Computed values

| Crystal | Symmetry | Case | Method | Remark | Result | experiment |
|---|---|---|---|---|---|---|
| Cs2PdBr4 | P4_2/mnm, tetragonal | - | r2SCAN+rVV10 | - | net magnetization 0.00 μB per atom | - |
| HO–Si(O)(O)–Si–CH3 surface dimer under −1% strain | - | - | VASP (PBE, initial state) | - | ΔBE(Si 2p, left atom) 1.50 eV; right-atom Si 2p BE shift -0.03 eV | - |
| La2O2Se | I4/mmm, tetragonal | - | r²SCAN | - | density 6.24 g/cc; energy above the convex hull of competing phases -114 meV atom⁻¹; cohesive energy E_c 6.61 eV/atom | - |
| Li2CdGeSe4 | I-4, tetragonal | neutral germanium-site vacancy | r2SCAN+rVV10 | - | change in total supercell magnetisation on introducing a vacancy 0.00 μB | - |
| tetragonal BiOBr | P4/nmm | - | HSE06+D3 | - | net magnetization 0.00 μB per atom | - |
| LiYF4 | I41/a | - | r²SCAN | - | density 4.00 g/cc; energy above the convex hull of competing phases -10 meV atom⁻¹; cohesive energy E_c 5.59 eV/atom | density 3.99 g/cm³ (scheelite) |
| beryllium-doped BAs with a dopant concentration of 10^19.2 cm⁻³, annealed at 575 °C after growth at 725 °C, an anion share of 1 and a hydrogen partial pressure of 10^−3.5 bar | - | - | VASP (PBEsol with hybrid band edges) | an upper limit | log10 of the compensating charge density in e/cm³ 12 | - |
| delafossite CuAlO2 | R-3m, rhombohedral | gap: HSE06, wavelength: 589, thickness: 500 | r2SCAN with independent particles and HSE06's gap, where absorption reaches 1 per μm | by direct transitions alone, 0.49 eV above the indirect gap | absorption onset (α = 1 μm⁻¹) 3.98 eV | - |
| Cd2Br3 | P-3m1, trigonal | - | r2SCAN+rVV10 | - | volume 29.5 Å³ per atom | - |
| GdGaAl | P-6m2 | face: (0 0 1) | r²SCAN | - | {0001} Wulff area fraction 2 % | - |
| FeB-type MnB | Pnma | - | r²SCAN | - | volume 8.3 Å³ per atom | volume 8.59 Å³/atom (300 K, diffraction) |
| SiC: 4H-SiC with 1 N added, and 1 C and 1 Si removed, in charge state −1, structure a7a05f | - | - | Our DFT code (PBEsol) | - | E_rel (start = 0) -1.47 eV | - |
| Tl11Sm11In2Se24 | P-3m1 | - | r2SCAN+rVV10 | - | volume 29.5 Å³ per atom | - |
| SmBe2Si2 | I4/mmm, tetragonal | - | r²SCAN | - | enthalpy of formation -0.35 eV/atom | - |
| LiAlGeO4 | Imma, orthorhombic | - | r²SCAN | - | enthalpy of formation -2.50 eV/atom | - |
| Rb5H4Cl | P4/m, tetragonal | - | HSE06 | - | calculated electronic band gap 4.02 eV | - |